Calculated properties

1. Zr2SrBaO6 [P4/mmm]: r2SCAN lattice constant a 5.910 Å, lattice constant c 4.177 Å, density 5.729 g/cm³, mean distance to the nearest neighbour 2.261 Å
2. MnGa4 [Im-3m]: r2SCAN (remark: not the ground state) lattice constant a 5.547 Å, density 6.496 g/cm³, mean distance to the nearest neighbour 2.402 Å, shortest distance from Ga to its first shell of neighbours 2.402 Å, longest distance from Ga to its first shell of neighbours 2.402 Å [experiment: a = 5.596 Å (cubic PtHg4 type, 300 K, powder X-ray diffraction)]
3. shandite-type In2Ni3Se2, +0.5% uniaxial strain along [1-100]: PBEsol lattice constant a 5.366 Å, lattice constant c 14.07 Å, density 8.034 g/cm³, mean distance to the nearest neighbour 2.403 Å, shortest distance from Ni to its first shell of neighbours 2.270 Å, longest distance from Ni to its first shell of neighbours 2.270 Å [experiment: unstrained In2Ni3Se2 (R-3m): a = 5.416, c = 14.202 Å (powder X-ray diffraction)]
4. B2 YSb: r2SCAN lattice constant a 3.803 Å, density 6.361 g/cm³, mean distance to the nearest neighbour 3.293 Å [experiment: YSb (cubic, Fm-3m): density = 5.97 g/cm³]
5. Fe2Pt5Ni2Si [P4/mmm]: PBEsol lattice constant a 2.726 Å, lattice constant c 17.77 Å, density 15.50 g/cm³, mean distance to the nearest neighbour 2.588 Å
6. V3Ag [Pm-3m], at 2.5 GPa: r2SCAN lattice constant a 3.836 Å, density 7.666 g/cm³, mean distance to the nearest neighbour 2.713 Å, shortest distance from V to its first shell of neighbours 2.713 Å, longest distance from V to its first shell of neighbours 2.713 Å, change in volume -1.343 %
7. Ti3Co2Au3 [P-62m]: r2SCAN lattice constant a 6.835 Å, lattice constant c 2.952 Å, density 11.85 g/cm³, mean distance to the nearest neighbour 2.578 Å, shortest distance from Ti to its first shell of neighbours 2.523 Å, longest distance from Ti to its first shell of neighbours 2.952 Å
8. C16H11N3 [P-1], at 2 GPa: HSE06+D3 lattice constant a 8.201 Å, lattice constant b 8.309 Å, lattice constant c 8.604 Å, density 1.568 g/cm³, mean distance to the nearest neighbour 1.157 Å, shortest distance from H to its first shell of neighbours 1.076 Å
9. GeSi5 [P-3m1]: r2SCAN lattice constant a 3.873 Å, lattice constant c 18.95 Å, density 2.873 g/cm³, mean distance to the nearest neighbour 2.364 Å, shortest distance from Si to its first shell of neighbours 2.355 Å, longest distance from Si to its first shell of neighbours 2.396 Å
10. SnHgK2Se4 [I-42m]: PBEsol lattice constant a 8.010 Å, lattice constant c 6.971 Å, density 5.297 g/cm³, mean distance to the nearest neighbour 2.783 Å [experiment: a = 8.068, c = 6.95 Å (diffraction); SnHgK2Se4 (tetragonal): density = 5.237 g/cm³ (X-ray density)]
11. Sb4O2S2TeSe [P1]: r2SCAN+D3(BJ) lattice constant a 4.094 Å, lattice constant b 6.108 Å, lattice constant c 10.37 Å, density 5.521 g/cm³, mean distance to the nearest neighbour 2.331 Å
12. Pd4MnTi3 [P4/mmm], -2.4% biaxial strain in the (001) plane: r2SCAN lattice constant a 3.034 Å, lattice constant c 12.71 Å, density 8.865 g/cm³, mean distance to the nearest neighbour 2.606 Å, shortest distance from Pd to its first shell of neighbours 2.620 Å, longest distance from Pd to its first shell of neighbours 3.413 Å
13. CuAgPdS4 [Imma], at 3 GPa: r2SCAN lattice constant a 6.617 Å, lattice constant b 7.017 Å, lattice constant c 10.87 Å, density 5.344 g/cm³, mean distance to the nearest neighbour 2.333 Å, shortest distance from Ag to its first shell of neighbours 2.410 Å
14. AuNb4 [Fmmm]: r2SCAN lattice constant a 3.441 Å, lattice constant b 4.404 Å, lattice constant c 23.44 Å, density 10.63 g/cm³, mean distance to the nearest neighbour 2.794 Å
15. MnFeCoNi [R3m], +1.5% biaxial strain in the (0001) plane: PBEsol lattice constant a 2.474 Å, lattice constant c 23.99 Å, density 8.945 g/cm³, mean distance to the nearest neighbour 2.433 Å, shortest distance from Fe to its first shell of neighbours 2.474 Å, longest distance from Fe to its first shell of neighbours 2.485 Å
16. PdTcO4 [P21/c], +3% biaxial strain in the (001) plane: r2SCAN lattice constant a 5.731 Å, lattice constant b 4.681 Å, lattice constant c 5.497 Å, density 6.584 g/cm³, mean distance to the nearest neighbour 1.924 Å, shortest distance from O to its first shell of neighbours 1.897 Å
17. β-TaLi3O4, at 2.5 GPa: r2SCAN lattice constant a 8.397 Å, lattice constant b 8.425 Å, lattice constant c 9.229 Å, density 6.073 g/cm³, mean distance to the nearest neighbour 1.969 Å, shortest distance from O to its first shell of neighbours 1.881 Å [experiment: TaLi3O4 (C2/c): a = 8.508, b = 8.516, c = 9.338 Å (diffraction, on the paper's own axes)]
18. Hg2MgTe3 [Cc]: r2SCAN lattice constant a 8.001 Å, lattice constant b 13.85 Å, lattice constant c 8.025 Å, density 6.408 g/cm³, mean distance to the nearest neighbour 2.812 Å, β of the conventional cell 109.6 °
19. GeH2ClI [Pna21], at 2 GPa: HSE06+D3 lattice constant a 8.501 Å, lattice constant b 4.184 Å, lattice constant c 23.59 Å, density 3.752 g/cm³, mean distance to the nearest neighbour 1.841 Å, shortest distance from I to its first shell of neighbours 2.518 Å
20. FeN3O3Br [P63mc]: HSE06+D3 lattice constant a 7.370 Å, lattice constant c 6.253 Å, density 2.549 g/cm³, mean distance to the nearest neighbour 1.365 Å
21. AuPd8Ge2 [C2/m], +3% biaxial strain in the (001) plane: r2SCAN lattice constant a 14.59 Å, lattice constant b 4.119 Å, lattice constant c 6.284 Å, density 11.44 g/cm³, mean distance to the nearest neighbour 2.478 Å, shortest distance from Ge to its first shell of neighbours 2.400 Å
22. Al3Pd2RhY2La [Amm2], -1.5% uniaxial strain along [001]: r2SCAN lattice constant a 4.163 Å, lattice constant b 12.29 Å, lattice constant c 7.139 Å, density 6.485 g/cm³, mean distance to the nearest neighbour 2.755 Å, shortest distance from La to its first shell of neighbours 2.997 Å
23. C6H2B2Cl2O4 [P-1]: r2SCAN+D3(BJ) lattice constant a 4.372 Å, lattice constant b 6.745 Å, lattice constant c 7.474 Å, density 1.871 g/cm³, mean distance to the nearest neighbour 1.348 Å [experiment: a = 4.411, b = 6.761, c = 7.515 Å (100 K, diffraction, on the paper's own axes)]
24. C12H16Cl2AuN4O2 [P-1], +0.8% biaxial strain in the (001) plane: r2SCAN+D3(BJ) lattice constant a 3.828 Å, lattice constant b 7.981 Å, lattice constant c 12.38 Å, density 2.294 g/cm³, mean distance to the nearest neighbour 1.243 Å, shortest distance from Cl to its first shell of neighbours 2.519 Å
25. Bi3SbSTe5 [R3m]: r2SCAN+D3(BJ) lattice constant a 4.302 Å, lattice constant c 61.25 Å, density 7.198 g/cm³, mean distance to the nearest neighbour 3.013 Å
26. ordered Pd4Te0.5Se0.5 [C2], +1% biaxial strain in the (001) plane: r2SCAN lattice constant a 9.892 Å, lattice constant b 4.963 Å, lattice constant c 8.074 Å, density 10.88 g/cm³, mean distance to the nearest neighbour 2.573 Å, shortest distance from Se to its first shell of neighbours 2.424 Å
27. Ni2Pd3PtSi3 [Amm2], -0.75% biaxial strain in the (001) plane: r2SCAN lattice constant a 3.548 Å, lattice constant b 10.47 Å, lattice constant c 6.350 Å, density 10.08 g/cm³, mean distance to the nearest neighbour 2.354 Å, shortest distance from Pd to its first shell of neighbours 2.399 Å
28. LaCoIr [Imma], at 20 GPa: r2SCAN lattice constant a 5.041 Å, lattice constant b 5.304 Å, lattice constant c 7.053 Å, density 13.74 g/cm³, mean distance to the nearest neighbour 2.652 Å, shortest distance from Ir to its first shell of neighbours 2.541 Å
29. Ag2CuF4 [Cmce]: r2SCAN lattice constant a 9.225 Å, density 5.467 g/cm³, mean distance to the nearest neighbour 2.030 Å, shortest distance from Ag to its first shell of neighbours 2.382 Å, longest distance from Ag to its first shell of neighbours 2.514 Å
30. MnBiO3 [C2/c], spins ferromagnetic: r2SCAN lattice constant a 9.588 Å, lattice constant b 5.538 Å, lattice constant c 9.680 Å, density 8.492 g/cm³, mean distance to the nearest neighbour 2.028 Å, β of the conventional cell 108.3 ° [experiment: MnBiO3 (perovskite): density = 8.43 g/cm³ (from unit-cell volume); MnBiO3 (C2/c): a = 9.569, b = 5.602, c = 9.879 Å (single crystal, 4.8 K, single-crystal X-ray diffraction, on the paper's own axes)]
31. ordered Cd0.25Hg0.75Te [Pmn21]: r2SCAN lattice constant a 9.287 Å, lattice constant b 8.033 Å, lattice constant c 7.625 Å, density 7.149 g/cm³, mean distance to the nearest neighbour 2.844 Å, shortest distance from Te to its first shell of neighbours 2.842 Å
32. BiPu4Sb3 [Pm-3m]: PBEsol lattice constant a 6.194 Å, density 10.84 g/cm³, mean distance to the nearest neighbour 3.097 Å